r2SCAN+SOC gives Zr$_3$C$_2$ in P4/mbm, tetragonal an atomic volume of 13.6 Å3/atom.
DFT (PBEsol) predicts that TaCu$_2$Al in P4/mmm, tetragonal has an atomic volume of 13.6 Å3/atom.
SevenNet-l3i5 (machine-learned potential) gives NbTi$_2$O$_6$ in P312, trigonal an atomic volume of 10.9 Å3/atom.
PET-OMAD-S (machine-learned potential) predicts that Pb$_2$Zn$_3$S$_5$ in R3m, rhombohedral (under 4.5 GPa pressure) has an atomic volume of 22.2 Å3/atom.
rVV10 predicts that C$_7$H$_5$Bi in Pc, monoclinic has an atomic volume of 12.0 Å3/atom.
DFT (PBEsol) predicts that Ca$_2$Fe$_2$Ge$_2$C in C2/m, monoclinic has an atomic volume of 16.2 Å3/atom.
DFT-LDA gives CaOF in C2/m, monoclinic an atomic volume of 12.3 Å3/atom.
MS-B86bl predicts that rock-salt LaN in Fm$\bar{3}$m, cubic has an atomic volume of 18.6 Å3/atom. As measured, it has a volume of 18.50 Å³/atom (diffraction).
HSE06 hybrid DFT gives MgBe$_2$Zn$_2$S$_5$ in R3m, rhombohedral (ordered R3m structure with 30% unlike-atom pairs) an atomic volume of 18.1 Å3/atom.
DFT (PBEsol) gives AlGaS2Se in Cm an atomic volume of 22.4 Å3/atom.
DFT (PBEsol) gives Pt$_{16}$BiAs in C2/m, monoclinic an atomic volume of 15.6 Å3/atom.
r2SCAN meta-GGA gives CdLi$_4$As$_2$ in R$\bar{3}$m, rhombohedral an atomic volume of 16.9 Å3/atom.
r2SCAN+D3(BJ) gives Xe in Fm$\bar{3}$m, cubic an atomic volume of 61.2 Å3/atom.
DFT (PBEsol) gives Ga$_7$AlAs$_2$Sb$_6$ in R3m, rhombohedral an atomic volume of 27.2 Å3/atom.
HSE06 hybrid DFT gives Ag2CuAl4 in R3m an atomic volume of 15.9 Å3/atom.
HSE06 hybrid DFT gives AgH$_2$OCl in Pmma, orthorhombic (remark: doubtful: it relaxed to a cell whose proportions differ from the given one's by over 8%) an atomic volume of 14.6 Å3/atom.
DFT (PBEsol) gives PdAu$_3$Ga$_6$ in P3m1, trigonal (under 4 GPa pressure) an atomic volume of 17.6 Å3/atom.
PET-MAD-S 1.6 (machine-learned potential) gives TiWPt$_2$Al$_4$ in Pmm2, orthorhombic ((001) biaxial strain, ε = -3%) an atomic volume of 14.7 Å3/atom.
vdW-DF3-opt2 predicts that Pt3Al in Pm-3m (+1.6% biaxial strain in the (110) plane) has an atomic volume of 15.1 Å3/atom.
r2SCAN meta-GGA predicts that Ta$_3$NbMo$_2$ in I4/mmm, tetragonal (ordered I4/mmm structure with 67% unlike-atom pairs) has an atomic volume of 17.1 Å3/atom.
EAM (force field) predicts that L12 Au$_3$Cu ((110) biaxial strain, ε = +1%) has an atomic volume of 15.4 Å3/atom. When unstrained Au3Cu (Pm-3m) is measured, the volume is 17.07 Å³/atom (diffraction).
DFT (PBEsol) gives In$_2$B$_2$NAs$_3$ in Amm2, orthorhombic (under 3 GPa pressure) an atomic volume of 16.7 Å3/atom.
HSE06 hybrid DFT gives Ga$_2$Al$_4$N$_3$P$_3$ in Cm, monoclinic ((100) biaxial strain, ε = +2%) an atomic volume of 15.4 Å3/atom.
DFT (PBEsol) gives Pd$_7$In in I4/mmm, tetragonal (under uniaxial strain of -3% in the [001] direction) an atomic volume of 15.0 Å3/atom.
DFT (PBEsol) gives Ca$_2$Ni$_6$SnC in R$\bar{3}$m, rhombohedral ((0001) biaxial strain, ε = -2.4%) an atomic volume of 14.3 Å3/atom.
r2SCAN meta-GGA predicts that RhCo6Pd in P-6m2 has an atomic volume of 11.8 Å3/atom.
r2SCAN meta-GGA gives InAl3P3As in P3m1 an atomic volume of 22.3 Å3/atom.
MACE-MPA-0 (machine-learned potential) predicts that K$_2$GeF$_6$ in P$\bar{3}$m1, trigonal ((0001) biaxial strain, ε = +2.4%) has an atomic volume of 15.7 Å3/atom. When unstrained K2GeF6 (P-3m1) is measured, the volume is 14.13 Å³/atom (diffraction).
r2SCAN+rVV10 predicts that Li$_2$ReCl$_6$ in P$\bar{3}$1m, trigonal (remark: not the ground state) has an atomic volume of 21.4 Å3/atom.
DFT (PBEsol) predicts that Rb$_4$CsH$_5$ in R$\bar{3}$m, rhombohedral has an atomic volume of 26.9 Å3/atom.
r2SCAN meta-GGA predicts that CaAuCd$_3$ in I4mm, tetragonal has an atomic volume of 23.9 Å3/atom.
PET-OMat-S (machine-learned potential) gives Ca$_3$Ga$_2$O$_6$ in I4/mmm, tetragonal an atomic volume of 12.7 Å3/atom.